Computed values

1. LiBa7Ca8(O2)16 (P1): PBE0 formation energy -1.85 eV/atom
2. B11N10 (P2/m, No. 10), treated as non-magnetic: r2SCAN formation energy -1.21 eV/atom
3. NbPd2Pt (I-4m2, No. 119): r2SCAN formation energy -0.56 eV/atom
4. Zn5In4N6 (R-3m): r2SCAN formation energy -0.02 eV/atom
5. CaBi2Se4 (R-3m): r2SCAN+rVV10 formation energy -0.96 eV/atom
6. TlNbO3 (P1): r2SCAN formation energy -2.33 eV/atom
7. MgGeN2 (I-42d): r2SCAN+rVV10 formation energy -0.76 eV/atom
8. Mg3Hf5O13 (R-3, No. 148): r2SCAN formation energy -3.46 eV/atom
9. Ba2GaNbO6 (Fm-3m, No. 225): HSE06 formation energy -2.75 eV/atom
10. YZn3 (Pnma): r2SCAN formation energy -0.41 eV/atom [expt.: formation enthalpy -158.2 kJ/mol (powder, 298 K, zinc vapour pressure by dew point)]
11. La12AlGe8Si3 (Amm2, No. 38): r2SCAN formation energy -0.87 eV/atom
12. Ag2PbP2 (Cmcm, No. 63): r2SCAN formation energy 0.06 eV/atom